| Formula | Space group | System | Theory | Remark | Result | experiment |
|---|---|---|---|---|---|---|
| inverse Heusler Mn2CoAl | - | - | PBE | doubtful | largest spin moment on one atom 2.397 μB | - |
| Rb2MnTe2 | Ibam | -2.25% biaxial strain in the (001) plane | PBEsol+U | - | largest spin moment on one atom 4.496 μB | - |
| lead iron tantalate | P4/mmm | (001)-plane biaxial strain: +1.6% | HSE06 | not the ground state | largest spin moment on one atom 4.041 μB | unstrained Pb2FeTaO6 (alloy, R3m): ordered moment 3.08 μB (for Fe, 10 K, neutron powder diffraction) |
| Ti4Rh5Ni | P4/mmm | - | PBE | doubtful | largest spin moment on one atom 0.230 μB | - |
| SrMn2Si2O7 | Cmcm | - | r2SCAN | - | largest spin moment on one atom 4.480 μB | - |
| MnN2O6 | Pa-3 | - | PBE | - | largest spin moment on one atom 4.837 μB | - |
| K2Ni4Zn2O7 | P42/mnm | - | PBE+U | - | largest spin moment on one atom 1.770 μB | - |
| LiNiFeF6 | P321 | - | r2SCAN | - | largest spin moment on one atom 4.280 μB | - |
| Y2MnNiO6 | P21/c | - | r2SCAN | - | largest spin moment on one atom 2.980 μB | ordered moment 3.12 μB (for Mn, 10 K, neutron powder diffraction) |
| manganese(II) chloride | C2/m | (001)-plane biaxial strain: -2% | rev-vdW-DF2 | - | largest spin moment on one atom 4.386 μB; energy relative to the unstrained cell 4.820 meV/atom; mean in-plane stress, positive in tension -1.579 GPa | - |
| Mn2PCl | R-3m | under 6 GPa pressure | PBE+U | - | largest spin moment on one atom 4.243 μB | - |
| Tl5CrF9 | Pmc21 | - | PBE+U | - | largest spin moment on one atom 2.060 μB | - |